PBE+D3(BJ) run on BN2Sc (space group Cm, monoclinic) finished: average Sc-site bond length (first coordination sphere) = 2.159 angstrom
rigid-ion Morse (force field) run on cubic BaZrO3 (space group Pm-3m), +1.6% biaxial strain in the (110) plane finished: cell volume per atom = 15 Å^3/atom; vs expt.: unstrained BaZrO3 (Pm-3m): volume = 14.73 Å³/atom (diffraction)
SevenNet-l3i5 (machine-learned potential) run on Cs2S2Zn (space group Ibam, orthorhombic) finished: cell volume per atom = 33 Å^3/atom
LDA run on bcc iron finished: θ_D from elastic constants = 559.1 K; vs expt.: Debye temperature = 477 K (compiled low-temperature limit)
LDA run on Rh (rhodium metal) finished: electronic density of states near the Fermi level (within about 0.2 eV) = 1.260 states/eV per atom, mean Fermi speed = 6.258 10⁵ m/s
optB86b-vdW run on CoFeGeV (space group F-43m, cubic) finished: magnetization M = 0.5 μB per atom; vs expt.: CoFeGeV (alloy, Im-3m): saturation moment per atom = 0.4481 μB (100 K, magnetization isotherm to 3 T)
WC run on AlGaCuS4, sheet finished: electronic density of states near the Fermi level (within about 0.2 eV) = 0.342 states/eV per atom
r2SCAN run on CoNiPdPt (space group Pmmm, orthorhombic) (remark: doubtful: it includes the strain energy of another functional's geometry) finished: formation enthalpy = -0.1 eV/atom